DFT results

Compound; Space group; observed; Theory; Remark; Result
V2SiO4; C2/m, No. 12; -; r2SCAN+U; -; calculated smallest direct band-gap energy E_g,dir 2.49 eV
V13BaO18; P1, No. 1; -; r2SCAN+U; -; calculated smallest direct band-gap energy E_g,dir 0.70 eV
Ge2SiSe6; I-42d, No. 122; -; hybrid DFT (HSE06); -; "calculated smallest direct band-gap energy E_g,dir 2.64 eV; calculated band gap with SOC 2.46 eV"
FeB2; Pnma, No. 62; -; r2SCANh; -; "calculated smallest direct band-gap energy E_g,dir 1.37 eV; ρ 6.14 g/cm3; energy above the convex hull of competing phases 148 meV per atom"
NaBrO2; P2_1/c, No. 14; -; hybrid DFT (HSE06); -; "calculated smallest direct band-gap energy E_g,dir 3.68 eV; calculated band gap with SOC 3.67 eV"
SrGd2O4; Pnma; -; hybrid DFT (HSE06); -; "calculated smallest direct band-gap energy E_g,dir 5.10 eV; ρ 7.28 g/cm3; energy above the convex hull of competing phases 15 meV per atom"
Sn2BeMgAs4; I-4, No. 82; -; hybrid DFT (HSE06); -; calculated smallest direct band-gap energy E_g,dir 1.27 eV
Al2Li2SiO6; C222, No. 21; -; hybrid DFT (HSE06); -; "calculated smallest direct band-gap energy E_g,dir 6.45 eV; ρ 2.32 g/cm3; energy above the convex hull of competing phases 25 meV per atom"
BaWO4; P21/c; -; hybrid DFT (HSE06); -; calculated smallest direct band-gap energy E_g,dir 5.18 eV
Al3GaP4; P-43m, No. 215; -; hybrid DFT (HSE06); -; "calculated smallest direct band-gap energy E_g,dir 2.31 eV; calculated band gap with SOC 2.28 eV; ρ 2.78 g/cm3; energy above the convex hull of competing phases 3 meV per atom"
Mg2Sr2P3; C2/m, No. 12; -; hybrid DFT (HSE06); -; "calculated smallest direct band-gap energy E_g,dir 1.21 eV; calculated band gap with SOC 1.10 eV"
ilmenite-type MnMgO3; -; -; hybrid DFT (HSE06); -; calculated smallest direct band-gap energy E_g,dir 4.26 eV
MnCd2O4; Pbam, No. 55; -; hybrid DFT (HSE06); -; "calculated smallest direct band-gap energy E_g,dir 3.01 eV; calculated band gap with SOC 2.54 eV"
SnMg2Se4; I-4, No. 82; -; hybrid DFT (HSE06); -; "calculated smallest direct band-gap energy E_g,dir 2.34 eV; calculated band gap with SOC 2.21 eV"
HgTe; P3_221, No. 154; HgTe (F-43m): band gap 0.0 eV (300 K); hybrid DFT (HSE06); -; calculated smallest direct band-gap energy E_g,dir 1.10 eV
BiSb3Te3S3; Cm, No. 8; -; hybrid DFT (HSE06); -; "calculated smallest direct band-gap energy E_g,dir 0.55 eV; calculated band gap with SOC 0.26 eV"
Ba2SiSe4; P21/m; -; hybrid DFT (HSE06); -; "calculated smallest direct band-gap energy E_g,dir 3.27 eV; calculated band gap with SOC 3.21 eV"
FeBaF4; Cmc2_1, No. 36; -; hybrid DFT (HSE06); -; "calculated smallest direct band-gap energy E_g,dir 4.01 eV; calculated band gap with SOC 3.99 eV"
CdTi(BO3)2; R-3; -; hybrid DFT (HSE06); -; "calculated smallest direct band-gap energy E_g,dir 4.59 eV; calculated band gap with SOC 4.46 eV"
HgCuAgSiS4; I-4, No. 82; -; hybrid DFT (HSE06); -; calculated smallest direct band-gap energy E_g,dir 1.46 eV
AlGa3N4; Pmn2_1, No. 31; AlGa3N4 (alloy, P63mc): band gap 3.95 eV (film, 106 nm, 300 K, spectroscopic ellipsometry); hybrid DFT (HSE06); -; calculated smallest direct band-gap energy E_g,dir 3.82 eV
GaNa5Ge2; P2_1/m, No. 11; -; hybrid DFT (HSE06); -; calculated smallest direct band-gap energy E_g,dir 0.99 eV
SmNaSe2; R-3m, No. 166; -; hybrid DFT (HSE06); 4f levels left out; "calculated smallest direct band-gap energy E_g,dir 3.44 eV; calculated band gap with SOC 2.38 eV"
orthorhombic BiSbSe3; Pnma, No. 62; -; hybrid DFT (HSE06); -; calculated smallest direct band-gap energy E_g,dir 1.33 eV